First-principles data

r²SCAN predicts that MgLa2Zn (Fm-3m) has a volume of 28.7 Å^3/atom. PET-OMAD-S (machine-learned potential) predicts that Al4PSb3 (R3m) has a volume of 26.8 Å^3/atom. In the lab, unstrained NbS (P63/mmc) shows a volume of 15.42 Å³/atom (diffraction). LAK gives NiAs-type NbS (-3% (10-10) biaxial strain) a volume of 15.9 Å^3/atom. r2SCAN+SOC gives RuTaCN (Amm2, #38) a volume of 10.5 Å^3/atom. PBEsol gives the palladium nickel germanide PdNiGe (P4/nmm, #129) (uniaxially strained by -1% along [001]) a volume of 13.2 Å^3/atom. GAM predicts that the Ta-Ir-Au compound TaIr2Au (Immm, #71) has a volume of 15.9 Å^3/atom. PET-OMat-S (machine-learned potential) gives chalcopyrite CdSiP2 (uniaxially strained by +2.4% along [110]) a volume of 21.9 Å^3/atom. r2SCAN+D4 gives Cd3Hg2S4Te (Imm2, #44) (P = 4 GPa) a volume of 25.4 Å^3/atom. r²SCAN predicts that MgCd5S6 (C222) has a volume of 24.9 Å^3/atom. LDA gives GaAl3P3Sb (Cm, #8) (uniaxially strained by -1% along [010]) a volume of 21.7 Å^3/atom. HSEsol predicts that the Cr-Pd-Fe compound CrPdFe4 (F-43m, #216) has a volume of 13.5 Å^3/atom. r²SCAN predicts that Sr2LuPO6 (Fm-3m) has a volume of 11.7 Å^3/atom.